Calculated properties

## ZrRhZnIn [F-43m, no. 216], Zn_In[0] center, 32-atom supercell
DFT (PBEsol) results
density of electronic states g(E) within roughly 0.4 eV on either side of the Fermi level: 0.470 states/eV per atom

## Y2NiSi3 [P6/mmm], neutral B interstitial, 24-atom cell
HSE06 hybrid DFT results
density of electronic states g(E) within roughly 0.4 eV on either side of the Fermi level: 0.276 states/eV per atom

## ordered GaP0.25As0.75 [P3m1, no. 156], Va_As[0] center (site 1 of 6), 48-atom supercell
DFT (PBEsol) results
remark: doubtful
total spin magnetic moment of the cell: 0.249 Bohr magnetons
largest on-site spin moment: 0.026 Bohr magnetons

## BaCdOS [P63mc], (11-20) surface, 10.4 Å film
HISS results
ionization potential: 5.61 eV

## HfUN2 [P4/mmm, no. 123]
DFT-LDA results
volume per atom: 12.4 Å³ per atom

## Ti6Rh7Al16 [Fm-3m, no. 225], Cu_Rh center (site 1 of 2), substituted fraction x = 1/7
r2SCAN meta-GGA results
ΔE_sub: 1.50 eV

## AgZn2AlSe4 [I-42m], (100) surface, 11.5 Å film
r²SCAN+SOC results
remark: doubtful: it includes the strain energy of another functional's geometry
surface energy: 0.65 J m⁻²

## Co6BGe2 [P-62m, no. 189], Si_Ge center, substituted fraction x = 1/6
DFT (PBEsol) results
density of electronic states g(E) within roughly 0.4 eV on either side of the Fermi level: 1.133 states/eV per atom
spin polarisation near the Fermi level: -48.23 %
total spin magnetic moment of the cell: 15.57 Bohr magnetons
largest on-site spin moment: 1.008 Bohr magnetons

## Y2S2Te [Immm, no. 71]
HSE06 hybrid DFT results
volume per atom: 30.2 Å³ per atom

## MgY2Sc [P4/mmm, no. 123], (110) slab, d_slab = 7.4 Å
DFT (PBEsol) results
workfunction: 3.20 eV

## TlAuI6 [C2/m, no. 12], (100) slab, d_slab = 14.7 Å
DFT (PBEsol) results
surface energy: 0.17 J m⁻²

## CsMo3S3 [P6_3/m, no. 176]
DFT-LDA results
remark: doubtful: it includes the strain energy of another functional's geometry
E_f: -0.95 eV/atom

## AuAg4 [I4/mmm, no. 139], (101) slab, d_slab = 8.5 Å
HSE06 hybrid DFT results
remark: doubtful: it includes the strain energy of another functional's geometry
surface energy: 0.93 J m⁻²

## Ag2CuSnS4 [I-4, no. 82], O_i[0] center, 32-atom supercell, elemental reference states
optPBE-vdW results
remark: doubtful: it includes the strain energy of another functional's geometry
formation enthalpy: -0.39 eV

## Mg2Mo3O8 [P6_3mc, no. 186], Ge_O center (next to 2 Mg and 2 Mo), substituted fraction x = 1/16
DFT (PBEsol) results
remark: doubtful: the cell's symmetry or starting geometry may have kept it from a lower structure
unit-cell parameter a: 5.734 Å
c-axis lattice parameter: 10.48 Å
doped-site bond distance d_avg, averaged over the 4 nearest neighbours: 2.051 Å
relative change in volume per atom: 1.305 %

## Ca2PtGe2 [C2/m, no. 12]
r2SCAN meta-GGA results
unit-cell parameter a: 10.68 Å
b lattice parameter: 4.377 Å
c-axis lattice parameter: 10.52 Å

## wurtzite ZnSe [P6_3mc, no. 186], Mo_Zn center, substituted fraction x = 1/18
DFT (PBEsol) results
remark: doubtful: a missing or small moment may come from starting with too little spin, or none
ΔE_sub: 3.92 eV

## IrPd3Ni4Si8 [Cm, no. 8], C_i[0] center, 32-atom supercell
DFT (PBEsol) results
density of electronic states g(E) within roughly 0.4 eV on either side of the Fermi level: 0.306 states/eV per atom

## Sc2Au3In [P-3m1], (10-10) surface, 12.3 Å film
HSE06 hybrid DFT results
computed band gap: 0.00 eV

## Ga2S2Te [I4_1md, no. 109], P_Ga center, substituted fraction x = 1/12
HSE06 hybrid DFT results
computed largest eigenvalue gap in the neighborhood of the Fermi level: 2.340 eV
computed energy separation between the highest filled and lowest empty states: 2.340 eV

## Zr3AlN2 [P6_3/mmc, no. 194], Nb_Zr center (6-fold site), substituted fraction x = 1/24
r2SCAN meta-GGA results
ΔE_sub: 1.65 eV

## NbNi3, slab model of the (0001) surface, approximately 13 Å thick
r2SCAN meta-GGA results
workfunction: 4.92 eV

## SiGe [Fmmm], (110) surface, 12.7 Å film, hydrogen-capped
r²SCAN+SOC results
computed direct band gap: 1.170 eV

## TaNb3Ir5 [Imm2]
r2SCAN meta-GGA results
remark: doubtful: the cells may differ in a second way, such as a distortion that only some of them made, so their differences needn't come from the stated change
density of electronic states g(E) within roughly 0.4 eV on either side of the Fermi level: 0.581 states/eV per atom
ΔE_mix vs. I4/mmm Ta4Ir5 and I4/mmm Nb4Ir5: -2.684 meV atom⁻¹

## NiCr2S4 [I4_1/amd, no. 141]
DFT (PBEsol) results
remark: doubtful
density of electronic states g(E) within roughly 0.4 eV on either side of the Fermi level: 0.524 states/eV per atom
spin polarisation near the Fermi level: 59.84 %
largest on-site spin moment: 2.377 Bohr magnetons
experimental value: NiCr2S4 (C2/m): ordered moment 1.57 μB (for Cr, 1.8 K, powder neutron diffraction)

## Ni8InSn2 [Immm, no. 71]
HISS results
computed band gap: 0.00 eV

## Sr2Au4InSn3 [C222, no. 21], Ga_Au center (site 2 of 3), substituted fraction x = 1/12
HSE06 hybrid DFT results
density of electronic states g(E) within roughly 0.4 eV on either side of the Fermi level: 0.319 states/eV per atom

## TiNi6Ge [P4/mmm, no. 123], Fe_Ni center (next to 8 Ni and 4 Ti), substituted fraction x = 1/24
r2SCAN meta-GGA results
density of electronic states g(E) within roughly 0.4 eV on either side of the Fermi level: 0.531 states/eV per atom
spin polarisation near the Fermi level: -19.21 %
total spin magnetic moment of the cell: 3.03 Bohr magnetons
largest on-site spin moment: 2.643 Bohr magnetons

## Pt2Pd4GeSi2 [P1], Fe substituting for Pt (3-fold site), 1 in 6
HSE06 hybrid DFT results
remark: doubtful: it includes the strain energy of another functional's geometry
ΔE_sub: 1.01 eV

## wurtzite-derived ZnSiN2, Sb_Zn center, substituted fraction x = 1/8
r2SCAN meta-GGA results
ΔE_sub: 5.74 eV

## Ca2Ni4AlSi3 [C222, no. 21], Pb_Si center (4-fold site), substituted fraction x = 1/9
DFT-LDA results
density of electronic states g(E) within roughly 0.4 eV on either side of the Fermi level: 0.618 states/eV per atom

## TaVMo [P4/nmm]
TM results
computed band gap: 0.00 eV